Calculated properties

Calculations on CdTlSbTe (R3m, no. 160) with hybrid DFT (HSE06) yield a formation energy per atom of -0.2 eV per atom. Calculations on MnPd5 (Cmmm, no. 65) with DFT (PBEsol) yield a formation energy per atom of -0.1 eV per atom. Calculations on SrLa2Se3 (P-3m1) with DFT-LDA yield a formation energy per atom of -2.1 eV per atom. Calculations on TiRhGe (P63/mmc) with hybrid DFT (HSE06) yield a single-crystal elastic constant C33 of 276.0 GPa, a single-crystal elastic constant C44 of 40.06 GPa, a Poisson's ratio (Voigt–Reuss–Hill average) of 0.349, a longitudinal sound speed in the polycrystalline material of 5.758 km s⁻¹, a v_t (polycrystal) of 2.771 km s⁻¹ and a Θ_D (elastic) of 381.2 K. Calculations on zirconium germanate (I4_1/amd, no. 141) (+0.5% (001) biaxial strain) with DFT (r2SCAN) yield a volume per atom of 12 Å³/atom. Experiment gives unstrained ZrGeO4 (I41/a) a volume of 10.41 Å³/atom (diffraction). Calculations on Ta3Ni (Pm-3n, no. 223) with PET-OMat-S (machine-learned potential) (remark: without LO-TO splitting) yield a maximum zone-center phonon frequency (no LO-TO splitting) of 259 cm^-1. With optB88-vdW, we obtain for ZrTi2Al4 (I4/mmm, no. 139) a formation energy per atom of -0.4 eV per atom. Calculations on Sr2H2BrI (P4mm, no. 99) with DFT (r2SCAN) yield a volume per atom of 24 Å³/atom.